DFT results

| formula | space group | method | remark | result | measured |
|---|---|---|---|---|---|
| tetragonal Mn5N3 | I4/mmm, tetragonal | r2SCAN meta-GGA | - | V/N 10.8 Å³/atom | - |
| tetragonal TlFeF4 | P4/mbm, tetragonal | r²SCAN+U | - | net magnetic moment μ 0.00 Bohr magnetons per atom | - |
| tetragonal ThCoSi | I41md, tetragonal | r2SCAN meta-GGA | - | E_f -0.61 eV per atom | - |
| Rb2LiYBr6 elpasolite | Fm-3m, cubic | HSE06 hybrid DFT | - | theoretical minimum vertical gap between the valence and conduction bands 5.31 eV | - |
| alpha-molybdenum trichloride | - | r²SCAN+U+rVV10 | - | net magnetic moment μ 0.00 Bohr magnetons per atom | - |
| monoclinic Cs2SrMgBi2 | P21/m, monoclinic | r²SCAN+rVV10 | - | V/N 40.1 Å³/atom | - |
| orthorhombic CuMn2Cr2O8 | Imm2, orthorhombic | HSE06 hybrid DFT | - | Eg^HSE06 1.91 eV | - |
| tetragonal Rb3TlF6 | I4/mmm, tetragonal | PBE0 | - | net magnetic moment μ 0.00 Bohr magnetons per atom | - |
| monoclinic Sc(SO4)Br | C2/c, monoclinic | G0W0@r²SCAN | - | theoretical difference between the direct and fundamental G0W0 band gaps without excitonic effects 0.00 eV | - |
| trigonal BeHF | P32, trigonal | r²SCAN+rVV10 | - | V/N 9.3 Å³/atom | - |
| FeCoRh3Sn | I4/mmm | r2SCAN meta-GGA | - | net magnetic moment μ 1.24 Bohr magnetons per atom | - |
| monoclinic Li2ZrO3 | C2/c | r²SCANh | - | net magnetic moment μ 0.00 Bohr magnetons per atom | - |
| Ba3Dy2O3(BO3)2 | P63/mmc | HSE06 hybrid DFT | 4f levels left out | theoretical band gap Eg 4.83 eV | - |
| monoclinic V2O2(OH)3 | Cm, monoclinic | r2SCAN meta-GGA | - | maximum local moment m_max 1.29 Bohr magnetons; energy change from FM to the most stable non-FM ordering -8.3 meV per magnetic atom | - |
| cubic LuIn3 | Pm-3m, cubic | r2SCAN meta-GGA | - | shear modulus G 25 GPa; Young's modulus 65 GPa | - |
| hexagonal BeHfN2 | P63mc, hexagonal | r2SCAN meta-GGA | - | theoretical band gap Eg 2.54 eV | - |
| tetragonal BiOI | P4/nmm | HSE06 with spin-orbit coupling | - | minimum direct gap minus fundamental gap from HSE06 with spin-orbit coupling 0.07 eV; HSE06 energy gap without minus with spin-orbit interaction 0.44 eV | - |
| tetragonal EuRe4B4 | P42/n, tetragonal | DFT (PBE) | - | E_f -0.30 eV per atom | - |
| NaHf2VF11 | C2/m | r2SCAN meta-GGA | - | mass per unit volume 4.96 g/cm^3; energy relative to competing phases -15 meV atom⁻¹; E_coh per atom 5.63 eV per atom | - |
| monoclinic V2Si2O7 | C2/m, monoclinic | r2SCAN meta-GGA | - | mass per unit volume 3.83 g/cm^3; E_coh per atom 6.28 eV per atom | - |
| cubic K2MnO4 (potassium manganate) | Fd-3m, cubic | r²SCAN+U | - | V/N 16.1 Å³/atom | K2MnO4 (Pnma): volume 16.65 Å³/atom (diffraction) |
| rhombohedral SiO2 (silica) | R-3, rhombohedral | r2SCAN meta-GGA | - | mass per unit volume 1.86 g/cm^3; energy relative to competing phases 16 meV atom⁻¹; E_coh per atom 6.46 eV per atom | SiO2 (amorphous, fused quartz): density 2200 kg/m³ (298 K); SiO2 (phase not stated): cohesive energy 6.43 eV per atom (heats of formation) |
| LiCoSbO4 | P31m | r²SCAN+U | - | mass per unit volume 4.88 g/cm^3; energy relative to competing phases 158 meV atom⁻¹ | - |
| monoclinic Rb2Ti2O5 (rubidium dititanate) | C2/c, monoclinic | r²SCAN+U | - | mass per unit volume 4.09 g/cm^3; energy relative to competing phases 84 meV atom⁻¹ | - |